First-principles data

crystal, symmetry, case, functional, result, measured
LiNb₂S₄ (lithium niobium sulfide), "P3̄m1, No. 164", -, r2SCAN, E_f -1.38 eV per atom, -
BaNi₂Sb₄ (barium nickel antimonide), "I4/mmm, No. 139", -, r2SCAN, theoretical electronic band gap 0.00 eV, -
Ni₃Sb₄O₆F₆, "I4̄3m, No. 217", -, r2SCAN, calculated density 5.48 g/cm3; energy relative to competing phases -29 meV/atom; crystal binding energy relative to isolated atoms 4.28 eV per atom, "density 5.501 g/cm³ (cubic, X-ray density)"
CsFe2Te3, Cmcm, -, r2SCAN+rVV10, total magnetic moment per atom 0.00 μ_B/atom, -
ZrBeSi (zirconium beryllium silicide), "P6₃/mmc, No. 194", -, PBE, cell volume per atom 14.6 Å3/atom, -
Li2AgNbO4, Cmcm, -, r2SCAN, E_f -2.15 eV per atom, -
potassium oxalate, "Pbam, No. 55", -, r2SCAN, cell volume per atom 14.2 Å3/atom, volume 14.35 Å³/atom (diffraction)
Na2OsSbO6, R32, -, r2SCAN+rVV10, E_f -1.61 eV per atom, -
K₂Be₂O₃ (potassium beryllium oxide), "P2₁/c, No. 14", -, r2SCAN, r2SCAN high-frequency relative permittivity 2.34, -
Ba11VO13, P4/mmm, -, r2SCAN+U, calculated density 5.98 g/cm3; energy relative to competing phases 14 meV/atom, -
Ca-Zn-Sn compound CaZnSn, "P6̄m2, No. 187", -, r2SCAN, E_f -0.54 eV per atom, -
CsHfTaO₅ (cesium hafnium tantalum oxide), "C2/m, No. 12", species: CO2, "a search for the first reaction (r2SCAN), in part estimated by learned potentials", energy release (−ΔE) on reactive uptake of CO₂ 1.03 eV per molecule; relative mass taken up as CO₂ in the first step 1.5 %, -
lithium chlorate, "P1, No. 1", -, r2SCAN, E_f -0.69 eV per atom, LiClO3 (phase not stated): formation enthalpy -88.2 kcal/mol (298 K)
Ta5Sn2Si, I4/mcm, -, r2SCAN, E_f -0.22 eV per atom, -
Y-Zn compound YZn₂, "Imma, No. 74", -, the RPA on formation and cohesion (on PBEsol's orbitals), RPA energy of formation ΔEf -0.44 eV per atom; RPA cohesive energy 2.50 eV per atom, "formation enthalpy -143.8 kJ/mol (powder, 298 K, zinc vapour pressure by dew point)"
Hg₂TlSbTe₄, "R3̄m, No. 166", -, r2SCAN+rVV10, theoretical electronic band gap 0.46 eV, -